{"formula": "Hf3SiO8", "sg": "Pmmm", "xc": "PBEsol", "calculated smallest direct gap [eV]": 1.497}
{"formula": "WMoSe4", "sg": "#187", "case": "+1.2% equibiaxial strain in (0001)", "xc": "PBE0@PBE", "calculated smallest direct gap [eV]": 2.510, "expt.": "unstrained WMoSe4 (alloy, P63/mmc): smallest direct gap 1.6 eV (80 K, reflectance)"}
{"formula": "HfSiO4", "sg": "#65", "case": "+2.4% biaxial (100) strain at constant perpendicular cell length", "xc": "HSE06@PBE", "calculated smallest direct gap [eV]": 3.692}
{"formula": "WMoS2Se2", "sg": "#8", "xc": "PBE0@PBE", "calculated smallest direct gap [eV]": 2.615, "expt.": "WMoS2Se2 (alloy, P63/mmc): optical gap 1.74 eV (nanostructure, UV-Vis absorbance)"}
{"formula": "InS", "sg": "#187", "xc": "rev-vdW-DF2", "calculated smallest direct gap [eV]": 0.621, "expt.": "InS (Pnnm): smallest direct gap 2.44 eV (single crystal, 300 K, optical measurements)"}
{"formula": "W4Se3Te5", "sg": "#156", "xc": "HSE06@PBE", "calculated smallest direct gap [eV]": 1.339}
{"formula": "Ba3In2O6", "sg": "#139", "case": "under uniaxial strain of +2.4% in the [001] direction, other dimensions fixed", "xc": "PBEsol", "calculated smallest direct gap [eV]": 1.501}
{"formula": "Al2AsSb", "sg": "#156", "case": "-3% equibiaxial strain in (0001)", "xc": "GW (G₀W₀@PBE)", "calculated smallest direct gap [eV]": 1.049}
{"formula": "MoSeTe", "sg": "P-6m2", "case": "+1.8% shear strain between [11-20] and [1-100]", "xc": "optB88-vdW", "calculated smallest direct gap [eV]": 0.363}
{"formula": "α-Sr3P2O8", "case": "-0.8% equibiaxial strain in (0001)", "xc": "PBE0@PBE", "calculated smallest direct gap [eV]": 8.765}
{"formula": "monoclinic Na2CO3", "case": "+3% biaxial (001) strain at constant perpendicular cell length", "xc": "revPBE+D3(BJ)", "calculated smallest direct gap [eV]": 4.274}
{"formula": "InB7N8", "sg": "#35", "xc": "SCAN", "calculated smallest direct gap [eV]": 3.029}
{"formula": "GeSiO4", "sg": "#216", "xc": "HSE06@PBE", "calculated smallest direct gap [eV]": 6.204}
{"formula": "MgCd4Te5", "sg": "#44", "case": "+1.2% equibiaxial strain in (010)", "xc": "PBE", "calculated smallest direct gap [eV]": 0.792}
{"formula": "Nb2O5", "sg": "#139", "xc": "GW (G₀W₀@PBEsol)", "calculated smallest direct gap [eV]": 2.291, "expt.": "Nb2O5 (orthorhombic T-phase, Pbam): band gap 3.42 eV (powder, UV-vis spectroscopy)"}
{"formula": "In2GaAlO6", "sg": "#187", "case": "+1% biaxial (0001) strain at constant perpendicular cell length", "xc": "LAK", "calculated smallest direct gap [eV]": 2.909}
{"formula": "MgZn2S3", "sg": "#156", "xc": "HSE06@PBE", "calculated smallest direct gap [eV]": 3.526}
{"formula": "TaSbO5", "sg": "#6", "case": "+1.6% biaxial (100) strain at constant perpendicular cell length", "xc": "HSE06@PBE", "calculated smallest direct gap [eV]": 3.427}
{"formula": "Cd2ZnTe3", "sg": "#156", "xc": "GW (G₀W₀@PBE)", "calculated smallest direct gap [eV]": 1.185}
{"formula": "Ba6GeN2Te", "sg": "P-6m2", "xc": "GLLB-SC", "calculated smallest direct gap [eV]": 1.189}
{"formula": "Pb2TiHfO6", "sg": "Amm2", "case": "at 3 GPa", "xc": "HSE03", "calculated smallest direct gap [eV]": 3.150}
{"formula": "Rb2ClBr", "sg": "#123", "case": "+1.5% equibiaxial strain in (001)", "xc": "HSE06@PBE", "calculated smallest direct gap [eV]": 5.243}
{"formula": "SnSi9", "sg": "#119", "xc": "PBE", "calculated smallest direct gap [eV]": 0.279}
{"formula": "MgGeN2", "sg": "R3m", "case": "+0.75% biaxial strain in the (0001) plane", "xc": "revPBE+D3(BJ)", "calculated smallest direct gap [eV]": 0.267, "expt.": "MgGeN2 (Pna21): band gap 4.28 eV (film, optical transmittance)"}